Calculated properties

compound  space group  system  method  remark  calculated band-gap energy [eV]  experiment
MoRuCoAl intermetallic  #47  at the lattice parameters of TaRuCoAl  DFT (PBEsol)  -  0.0  -
SrNb2Se6 (strontium niobium selenide)  #162  -  M06-SX  -  1.5  -
WMnFeAl  F-43m  -  OFR2  -  0.0  -
Al2INaS3  #8  at the lattice parameters of AgAl2S3I  DFT-LDA  -  2.0  -
CuSO4  I-4  -  GW (G0W0@HSE06)  doubtful: the cells may be in different spin or electronic states, so their differences needn't come from the stated change  5.9  -
Fe3Ir2PdNi6 intermetallic  #25  +2.4% isotropic strain within the (001) plane  HSE06 hybrid DFT  -  0.0  -
C18H12N4  #2  -  HSE06+D3(BJ)  -  2.2  -
Ta6FeP2 (tantalum iron phosphide)  #189  shear strain of +2.25% between the [1-100] and [11-20] directions  r2SCAN meta-GGA  -  0.0  -
BaMgO6TaY  #216  at the lattice parameters of BaMgLaTaO6  HSE06 hybrid DFT  -  4.5  -
Co2ZrSi2 (cobalt zirconium silicide)  #139  uniaxially strained by -3% along [100]  HSE06 hybrid DFT  -  0.0  -
Cd6TiO8  Fm-3m  at 4 GPa  HSE06 hybrid DFT  -  1.7  -
K2CuAuCl6 (potassium copper gold chloride)  #139  -  r2SCAN0  doubtful: the step to a band edge, which was taken from another method's bands, may not hold here  1.7  -
NbVO5 (niobium vanadium oxide)  #9  -  r2SCAN meta-GGA  -  2.3  -
N4SiY2Zn  #121  at the lattice parameters of ZnY2GeN4  r2SCANh  -  1.7  -
GeO8Sn3  #21  -  mBJ  -  3.3  -
SrZnO2 (strontium zinc oxide)  #63  -  r2SCAN meta-GGA  -  2.7  SrZnO2 (Pnma): band gap 3.95 eV (nanostructure, optical absorption edge)
La4GeSi3  Pmm2  +1.5% biaxial strain in the (001) plane  HSE06 hybrid DFT  -  0.0  -
ScInS2 (scandium indium sulfide)  #160  pressurized to 2 GPa  M06-SX  -  0.9  -
CeAg3Bi2 intermetallic  #164  -  r2SCAN meta-GGA  -  0.0  -
TiCoCuAl intermetallic  #216  -  revTPSS  -  0.0  -
GaAl4N5  I4/m  -3% uniaxial strain along [100]  HSE06 hybrid DFT  -  4.7  -
C3Cl3N3  #15  pressurized to 4 GPa  HSE06+D3  -  4.9  -
SnTe2 (tin telluride)  #186  -3% isotropic strain within the (0001) plane  HSE06 hybrid DFT  -  0.0  -
GeSi3Sn6  #160  +3% isotropic strain within the (0001) plane  r2SCAN meta-GGA  -  0.0  -
Mn2NiAl3 intermetallic  #123  -  LAK  -  0.0  -
NaAcPb2S4 (sodium actinium lead sulfide)  #67  -  HSE06 hybrid DFT  -  1.9  -
Pt2FeNi2Si2  C2/m  spins up-up-down  DFT-LDA  -  0.0  -
VNbTaO6  P42nm  spins alternating (001) planes  HSE06 hybrid DFT  -  1.0  -
Co4PtCu intermetallic  #25  -  HSE12  doubtful: the cell isn't fully relaxed  0.0  -
TaRuCo2  I4/mmm  +1.6% biaxial strain in the (001) plane  HSE06 hybrid DFT  -  0.0  -
PS2  C2/m  on the lattice of AsS2  HSE06+D3  -  1.4  -
VCo2Pb  Fm-3m  -  WC  -  0.0  -